Within MACE-MPA-0 (machine-learned potential), a neutral missing N atom (v_N) (site 1 of 2) in ordered In2.5Al0.5NSb2 (space group Pm) (24-atom supercell, referenced to the pure elements) is found to have a formation energy of -0.10 eV.

Within DFT-PBEsol, a (11-20) slab of LiInTe2 (lithium indium ditelluride) (space group P3m1) (9.0 Å slab) is found to have a surface energy of 0.23 J/m².

O-site Cl (Cl_O) in titanium(IV) oxide-II (space group Pbcn) (1/16 substitution) was studied in B3LYP, where its computed widest gap near the Fermi level equals 2.872 eV, its computed gap between filled and empty levels equals 1.333 eV, its net spin moment of the cell equals 1 μB and its largest spin moment on one atom equals 0.388 μB. When TiO2 (Pbcn) is measured, the band gap is 3.18 eV (powder, nanostructure, valence-loss EELS and UV-VIS diffuse reflectance).

A sheet of WS2 was studied in DFT-PBEsol, where its ionization potential equals 5.70 eV.

A neutral missing N atom (v_N) (site 8 of 8) in ordered Si2.5Ge0.5N4 (space group Pm) (28-atom supercell) was studied in DFT-PBEsol, where its mean outward shift of the defect site's first shell of neighbours equals -0.044 Å and its largest shift of a host atom equals 0.050 Å.

Within DFT (r2SCAN), the Cu5In3O4(100) surface (space group P2) (9.0 Å slab) is found to have a density of states within about 0.2 eV of the Fermi level of 0.061 states/eV per atom.

Within DFT (r2SCAN), the (010) surface of TiCoNi2Al2 (space group Amm2) (6.1 Å film) (remark: doubtful: the cell's symmetry or starting geometry may have kept it from a lower structure) is found to have a density of states within about 0.2 eV of the Fermi level of 0.770 states/eV per atom.

Within DFT-PBEsol, ordered LiFeP0.25As0.75 (space group Amm2) is found to have a formation energy of -0.54 eV per atom.

YScPt2Bi2 (space group P-4m2) was studied in DFT (r2SCAN), where its lattice constant a equals 4.665 Å and its lattice constant c equals 6.602 Å.

Within SevenNet-l3i5 (machine-learned potential), ordered Sn0.5Si0.5O2 (space group C2) is found to have a shear modulus (Hill average) of 15.51 GPa, a Young's modulus (Hill average) of 38.37 GPa, a Poisson's ratio (Hill average) of 0.237, a longitudinal speed of sound in a polycrystal of 3.780 km/s, a transverse speed of sound in a polycrystal of 2.219 km/s and an elastic Debye temperature of 276.8 K.

Within DFT (LDA), AlIn2ScO6 (space group R3) is found to have a mean electron effective mass of 0.33 electron masses.

ordered In0.3Ga0.3Al0.4Sb (space group Pm) was studied in PET-OMAD-S (machine-learned potential), where its bulk modulus equals 47 GPa.

Within DFT (LDA), a two-dimensional structure of SnSSe (space group P3m1) (3-layer stack) (remark: doubtful) is found to have an ionization potential of 6.37 eV.

Within PBE+rVV10L, a neutral missing C atom (v_C) in SnCSi6 (space group P-42m) (32-atom supercell, referenced to the pure elements) (remark: doubtful: it includes the strain energy of another functional's geometry) is found to have a formation energy of 0.36 eV.

Within DFT-PBE, AlGa2In3P6 (space group Pm) is found to have a mean distance from Ga to its 4 nearest neighbours of 2.414 Å and a mean distance from In to its 4 nearest neighbours of 2.554 Å.

ordered AlSe0.5S0.5 (space group P6_3mc) was studied in optB88-vdW, where its mean electron effective mass equals 0.49 electron masses.

A neutral Al-on-As antisite (site 1 of 4) in Al8As7Sb (space group C2) (32-atom cell) was studied in hybrid DFT (HSE06) (remark: doubtful: the moment doesn't fit the electron count, so bands are partly filled on this k-mesh), where its computed widest gap near the Fermi level equals 0.320 eV, its computed gap between filled and empty levels equals 0.000 eV, its net spin moment of the cell equals 1 μB and its largest spin moment on one atom equals 0.080 μB.

Within DFT-PBEsol, Ga9In2AlN12 (space group P31m) is found to have a hole mass (harmonic mean over directions) of 0.445 m_e and an energy of mixing from InGa3N4 and AlGa3N4 in the P3m1 structure of -9.853 meV/atom.

Within DFT (r2SCAN), Ge-site Bi (Bi_Ge) (4-fold site) in ordered Ge2.5Si0.5N4 (space group R-3m) (1/10 substitution) is found to have a lattice constant a of 5.864 Å, a lattice constant c of 14.36 Å, a mean distance from the doped site to its 4 nearest neighbours of 2.120 Å and a change in volume per atom of 5.613 %.

Within SCAN, the (010) surface of Y2Sc2AlPN4 (space group Imm2) (6.8 Å film) is found to have a work function of 2.91 eV.

Within DFT (LDA), the (110) surface of zinc-blende GaN (space group F-43m) (9.7 Å film) is found to have an ionization potential of 6.08 eV. Experiment gives GaN (P63mc) an ionisation energy of 7.5 eV (p-type; sum of electron affinity and band gap).

Within DFT-PBE, a (10-11)-oriented film of Zn2CaSb2 (≈14 Å thick, Zn → Sn substitution at the outermost Zn sites) is found to have an electron affinity of 3.31 eV.

A neutral missing Sb atom (v_Sb) (5-fold site) in BiSbS3 (space group Cm) (30-atom supercell) was studied in DFT (LDA) (remark: doubtful), where its net spin moment of the cell equals 0.426 μB and its largest spin moment on one atom equals 0.060 μB.

Within DFT (LDA), the (0001) surface of W3Mn (space group R-3m) (5.3 Å film) is found to have a computed band gap of 0.00 eV.